Simulation summary

crystal	symmetry	method	volume per atom [Å3/atom]	measured
LaIr3	R-3m	RPBE	19	-
cubic cesium lead chloride	-	optB86b-vdW	36	volume 35.22 Å³/atom (diffraction)